Calculated properties

| formula | symmetry | system | experimental value | theory | remark | computed direct band gap [eV] |
|---|---|---|---|---|---|---|
| InGaN2 | P3m1 | at 6 GPa | In0.5Ga0.5N (alloy, wurtzite, P63mc): band gap = 1.75 eV (film, 295 K, optical absorption) | HSE06@PBE | - | 1.534 |
| Hf2ZrS6 | P-3m1 | +1.5% uniaxial strain along [1-100] | - | GW (G₀W₀@PBEsol) | - | 2.328 |
| HfSi2O6 | C222 | +1.2% shear strain between [100] and [001] | - | HSE06@PBE | - | 6.961 |
| TiS2 | P-3m1 | +2.4% uniaxial strain along [1-100] | - | r²SCAN+rVV10 | doubtful: the gap is so narrow that the bands may be crossed or inverted | 0.490 |